Computed values

Within GGA-PBEsol, VTiHf2O8 (P2) (under uniaxial strain of +2.4% in the [010] direction) is found to have a volume of 12.4 Å³/atom.

RhCoRu (I4mm) (same cell size and shape as RuCoNi) was studied in GGA-PBEsol, where its density of states within about 0.2 eV of the Fermi level equals 1.172 states/eV per atom, its mean Fermi velocity equals 4.022 10⁵ m/s, its spin polarisation near the Fermi level equals 4.01 %, its Drude plasma energy (mean over directions) equals 7.524 eV, its Drude plasma energy (in the basal plane) equals 8.210 eV and its Drude plasma energy (along c) equals 5.920 eV.

NiPS3 (C2/m) was studied in rVV10, where its largest spin moment on one atom equals 1.149 μB. In experiments on it, the ordered moment is 1.05 μB (monoclinic layered honeycomb, for Ni, quoted from earlier experiment).

Within HSE06@PBE, SnHfS4 (P-3m1) (under uniaxial strain of -0.8% in the [11-20] direction) is found to have a theoretical smallest direct gap of 2.565 eV.

Cu2O (Pn-3m) was studied in MACE-MPA-0 (machine-learned potential), where its longitudinal speed of sound in a polycrystal equals 4.589 km/s, its transverse speed of sound in a polycrystal equals 1.196 km/s and its elastic Debye temperature equals 172.1 K. Measurements on it find a longitudinal speed of sound of 4.5 km/s (single crystal) and a Debye temperature of 187.8 K (cubic, single crystal, 293 K, from elastic constants, from Hill average of single-crystal elastic constants, ultrasonic pulse).

Within MACE-MPA-0 (machine-learned potential), NiCd2ZnSe4 (Pm) is found to have a shear modulus (Hill average) of 13.78 GPa and a Young's modulus (Hill average) of 37.63 GPa.

Within r²SCAN+D3(BJ), MgZnCl4 (P-4m2) (+2% uniaxial strain along [110]) is found to have an energy relative to the unstrained cell of 0.448 meV/atom and a uniaxial stress, positive in tension of 0.323 GPa.

ZrHfC2 (R-3m) was studied in SevenNet-0 (machine-learned potential), where its formation energy equals -0.93 eV/atom.